## BIBO (bismuth triborate)
DFT-LDA results
ΔE_f: -2.44 eV atom⁻¹

## Cu2SnS3 (space group Cc)
B3LYP results
ΔE_f: -0.45 eV atom⁻¹
measured: formation enthalpy = -263.8 kJ/mol (powder, measured enthalpy of 2CuS + SnS reaction)

## tetragonal Mn3Ta2O8 (space group I4_1/a)
r²SCAN+D4 results
cell length a: 11.205 Å
unit-cell parameter c: 9.777 Å
measured: a = 11.213, c = 9.772 Å (100 K, diffraction)

## Dy3Ga5O12 garnet
RPBE results
volume per atom: 12.3 A^3/atom
measured: volume = 11.65 Å³/atom (300 K, diffraction)

## honeycomb lithium iridate
HSE06+D3 results
spin moment at the Ir site: 0.58 μ_B
measured: ordered moment = 0.4 μB (for Ir, 5.9 K, neutron powder diffraction)

## 2H-molybdenum diselenide
HSEsol results
bulk modulus: 40 GPa
measured: bulk modulus = 45.7 GPa

## δ-aluminum oxyhydroxide (space group Pmn2_1)
DFT-LDA results
bulk modulus: 198 GPa
measured: bulk modulus = 152 GPa (powder, static compression)

## rhombohedral indium hydroxide (In(OH)3) (space group R-3)
r²SCAN0 results
computed band-gap energy: 5.90 eV
measured: In(OH)3 (Im-3): band gap = 5.17 eV

## wolframite-type magnesium tungstate (space group P2/c)
B3LYP results
computed band-gap energy: 5.15 eV
measured: band gap = 4.06 eV (wolframite, direct, optical absorption)

## rock-salt yttrium antimonide (space group Fm-3m)
DFT (PBE) results
rigidity modulus μ of the isotropic aggregate: 35.5 GPa
isotropic Young's modulus: 89.1 GPa
ν_iso: 0.254
elastic tensor component C11: 146 GPa
elastic tensor component C12: 17.9 GPa
elastic tensor component C13: 17.9 GPa

## Heusler Pd2HfAl
BEEF-vdW, with its ensemble's spread results
ΔE_f: -0.77 eV atom⁻¹

## delta-cesium lead iodide (space group Pnma)
PBE0 results
cell length a: 10.776 Å
lattice parameter b: 4.852 Å
unit-cell parameter c: 18.096 Å
measured: a = 10.45, b = 4.796, c = 17.76 Å (295 K, diffraction, on the paper's own axes)

## Ca3Fe2Si3O12 garnet
BEEF-vdW results
ΔE_f: -2.60 eV atom⁻¹
measured: formation enthalpy = -5769.1 kJ/mol (andradite, 298 K)

## zinc-blende beryllium telluride
DFT (PBE) results
volume per atom: 22.7 A^3/atom

## hexagonal CaMg2 (space group P6_3/mmc)
DFT-LDA results
cell length a: 6.091 Å
unit-cell parameter c: 9.843 Å
measured: a = 6.253, c = 10.143 Å (diffraction)

## cubic Ru2TiGe (space group Fm-3m)
DFT-LDA results
cell length a: 5.969 Å
measured: a = 6.034 Å (polycrystal, 300 K, powder X-ray diffraction)

## FePS3 (space group C2/m), on the r2SCAN+rVV10 structure
r²SCAN with its own U and V results
spin moment at the Fe site: 3.60 μ_B
measured: ordered moment = 4.52 μB (monoclinic layered, single crystal, for Fe, 2 K, single-crystal neutron diffraction)

## fluorite cadmium fluoride
RPBE results
low-frequency dielectric constant: 11.7
measured: static permittivity = 8.33 (300 K, 100 kHz to 10 MHz)

## YAG (YAG), geometry optimized with r2SCAN
B3LYP results
computed minimum direct band gap: 6.64 eV
measured: optical gap = 6.4 eV (garnet, single crystal)

## tetragonal Na2Ti2Sb2O (space group I4/mmm)
DFT (PBE) results
spin moment at the Ti site: 0.29 μ_B

## orthorhombic calcium iridate (CaIrO3) (space group Cmcm)
r²SCAN, at 300 K with vibrations results
volume per atom: 11.4 A^3/atom
measured: volume = 11.34 Å³/atom (298 K, diffraction)

## CsCl-type CsI (space group Pm-3m)
B3LYP results
elastic tensor component C33: 20.0 GPa
elastic tensor component C44: 2.6 GPa
elastic tensor component C66: 2.6 GPa
measured: C44 = 6.36 GPa (single crystal, 298 K)

## tetragonal Cd12Ge17B8O58 (space group P-4)
PBE0 results
volume per atom: 11.1 A^3/atom
measured: volume = 11.02 Å³/atom (293 K, diffraction)

## cubic Laves phase cerium dialuminide
PBE+D3 results
magnetic moment per atom: 0.28 μB per atom